At the HSE06 level, TaMnSe5 (P21/m) (+1.5% uniaxial strain along [010]) (remark: not the ground state) shows a D(E) averaged from about 0.4 eV below to about 0.4 eV above EF of 0.172 states/eV per atom, a spin polarisation in the vicinity of the Fermi level of 69.03 % and a maximum local spin moment of 4.092 μB.
At the PBEsol level, CaPt4O8 (R-3m) shows a D(E) averaged from about 0.4 eV below to about 0.4 eV above EF of 0.669 states/eV per atom.
According to PBEsol, Sc6CrIr5 (Immm, orthorhombic) has a D(E) averaged from about 0.4 eV below to about 0.4 eV above EF of 0.519 states/eV per atom, a spin polarisation in the vicinity of the Fermi level of -28.82 % and a maximum local spin moment of 2.942 μB.
At the HSE06 level, MnCo4Te6 (R-3, rhombohedral) (ε_biax = -2% in the (0001) plane) (remark: not the ground state) shows a D(E) averaged from about 0.4 eV below to about 0.4 eV above EF of 0.298 states/eV per atom, a spin polarisation in the vicinity of the Fermi level of 57.00 % and a maximum local spin moment of 4.260 μB.
According to rMS-RPBEl, Sb6AlN3As4 (R3m, rhombohedral) has a D(E) averaged from about 0.4 eV below to about 0.4 eV above EF of 0.245 states/eV per atom.
At the N12 level, MgIr2O6 (P42/mnm) shows a D(E) averaged from about 0.4 eV below to about 0.4 eV above EF of 0.524 states/eV per atom.
According to r2SCAN, AgIn8Bi2 (C2/m) (-1.2% biaxial strain in the (100) plane) has a D(E) averaged from about 0.4 eV below to about 0.4 eV above EF of 0.427 states/eV per atom.
According to r2SCAN, La6Cu2ZnAg3 (I4mm, tetragonal) (lattice parameters set to Y6Cu2ZnAg3 values) has a D(E) averaged from about 0.4 eV below to about 0.4 eV above EF of 0.900 states/eV per atom.
According to WC, Pb3Sn2HgTe6 (C2/m, monoclinic) has a D(E) averaged from about 0.4 eV below to about 0.4 eV above EF of 0.278 states/eV per atom.
According to LDA, Rb3NiO2 (P42/mnm, tetragonal) (ferromagnetic) has a D(E) averaged from about 0.4 eV below to about 0.4 eV above EF of 0.481 states/eV per atom, a spin polarisation in the vicinity of the Fermi level of -95.98 % and a maximum local spin moment of 0.739 μB.
At the TM level, Fe3Co2PdNi6 (Pmm2, orthorhombic) shows a D(E) averaged from about 0.4 eV below to about 0.4 eV above EF of 0.707 states/eV per atom, a spin polarisation in the vicinity of the Fermi level of -54.18 % and a maximum local spin moment of 2.945 μB.
At the PBEsol level, Sr3V2Se7 (I4/mmm, tetragonal) (P = 4.5 GPa) shows a D(E) averaged from about 0.4 eV below to about 0.4 eV above EF of 0.595 states/eV per atom, a spin polarisation in the vicinity of the Fermi level of 65.66 % and a maximum local spin moment of 1.124 μB.
At the PBEsol level, MgLaZn2In (C2, monoclinic) shows a D(E) averaged from about 0.4 eV below to about 0.4 eV above EF of 0.569 states/eV per atom and a total-energy difference E − E(ordered I-4m2) of 21.04 meV atom⁻¹.
At the PBEsol level, BaSrHgGe (P42/mmc, tetragonal) shows a D(E) averaged from about 0.4 eV below to about 0.4 eV above EF of 0.533 states/eV per atom and a total-energy difference E − E(ordered F-43m) of 61.07 meV atom⁻¹.
At the HISS level, TiNbNi2Cu (Ama2) shows a D(E) averaged from about 0.4 eV below to about 0.4 eV above EF of 0.560 states/eV per atom.
According to PBEsol, Mn5Ge2 (C2/c, monoclinic) (remark: doubtful) has a D(E) averaged from about 0.4 eV below to about 0.4 eV above EF of 1.053 states/eV per atom, a spin polarisation in the vicinity of the Fermi level of -7.84 % and a maximum local spin moment of 1.815 μB. Experiment gives Mn5Ge2 (κ) an ordered moment of 2.02 μB (for Mn, second Mn sublattice).
At the r2SCAN level, CrN (I4/mmm, tetragonal) (uniaxial strain ε = -3% along [100]) shows a D(E) averaged from about 0.4 eV below to about 0.4 eV above EF of 0.111 states/eV per atom, a maximum local spin moment of 2.510 μB, a strain energy of 13.82 meV atom⁻¹ and a uniaxial stress (tension positive) of -15.82 GPa. Experiment gives unstrained CrN (orthorhombic antiferromagnetic, Pnma) an ordered moment of 2.36 μB (for Cr, neutron diffraction).
At the AM05 level, Sr4MgZn3 (I4/mmm, tetragonal) shows a D(E) averaged from about 0.4 eV below to about 0.4 eV above EF of 0.712 states/eV per atom.
At the rev-vdW-DF2 level, Pb2Bi2Se5 (P-3m1, trigonal) (lattice parameters set to Pb2Bi2S5 values) shows a D(E) averaged from about 0.4 eV below to about 0.4 eV above EF of 0.374 states/eV per atom.
According to r2SCAN-L, CrTe (I-4m2) (remark: not the ground state) has a D(E) averaged from about 0.4 eV below to about 0.4 eV above EF of 0.420 states/eV per atom and a maximum local spin moment of 3.708 μB. Measurements on CrTe (NiAs type, P63/mmc) find an ordered moment of 2.45 μB (for Cr).
According to HSE06+D3(BJ), TaNbSe (Imma, orthorhombic) has a D(E) averaged from about 0.4 eV below to about 0.4 eV above EF of 0.476 states/eV per atom.
According to r2SCAN, Mn2ReAl5 (Amm2, orthorhombic) has a D(E) averaged from about 0.4 eV below to about 0.4 eV above EF of 0.463 states/eV per atom, a spin polarisation in the vicinity of the Fermi level of -7.83 % and a maximum local spin moment of 2.917 μB.
According to r2SCAN, La4Ni3O8 (I4/mmm) (at 6 GPa) has a D(E) averaged from about 0.4 eV below to about 0.4 eV above EF of 0.210 states/eV per atom.
According to optB88-vdW, FePt (Pmma) has a D(E) averaged from about 0.4 eV below to about 0.4 eV above EF of 0.818 states/eV per atom and a maximum local spin moment of 2.733 μB. Measurements on FePt (CuAuI type, P4/mmm) find an ordered moment of 2.8 μB (for Fe, 300 K, atomically ordered).
At the HSE06 level, Ba6Bi3N2 (I4/mmm, tetragonal) (uniaxial strain ε = -2% along [110]) (remark: doubtful: it relaxed to a cell whose proportions differ from the given one's by over 8%) shows a D(E) averaged from about 0.4 eV below to about 0.4 eV above EF of 0.705 states/eV per atom, a strain energy of 2.228 meV atom⁻¹ and a uniaxial stress (tension positive) of -0.701 GPa.
According to LDA, MgZn2Se3 (P-3m1, trigonal) has a D(E) averaged from about 0.4 eV below to about 0.4 eV above EF of 0.297 states/eV per atom.
At the PBEsol level, Sn3As2Se6 (P-3) shows a D(E) averaged from about 0.4 eV below to about 0.4 eV above EF of 0.182 states/eV per atom.
According to MVS, WTiO4 (I41md, tetragonal) (+2.4% biaxial strain in (001), no Poisson relaxation) (remark: doubtful: the average over energy may be far from the value at the Fermi level itself, and can even change the other way) has a D(E) averaged from about 0.4 eV below to about 0.4 eV above EF of 0.514 states/eV per atom.
According to vdW-DF-cx, Lu2IrCrO8 (Cmmm, orthorhombic) has a D(E) averaged from about 0.4 eV below to about 0.4 eV above EF of 0.467 states/eV per atom, a spin polarisation in the vicinity of the Fermi level of 21.73 % and a maximum local spin moment of 1.361 μB.
At the PBEsol level, Co5PdAl6 (Cmmm, orthorhombic) (uniaxial ε_[010] = +1.5%, ε⊥ = 0) shows a D(E) averaged from about 0.4 eV below to about 0.4 eV above EF of 0.522 states/eV per atom, a spin polarisation in the vicinity of the Fermi level of 17.84 %, a maximum local spin moment of 0.323 μB, a strain energy of 2.517 meV atom⁻¹ and a uniaxial stress (tension positive) of 4.713 GPa.
At the PBEsol level, ZrNi3Si2 (C2/m) shows a D(E) averaged from about 0.4 eV below to about 0.4 eV above EF of 0.572 states/eV per atom.
According to optB88-vdW, Au2InSb (Pm, monoclinic) has a D(E) averaged from about 0.4 eV below to about 0.4 eV above EF of 0.401 states/eV per atom.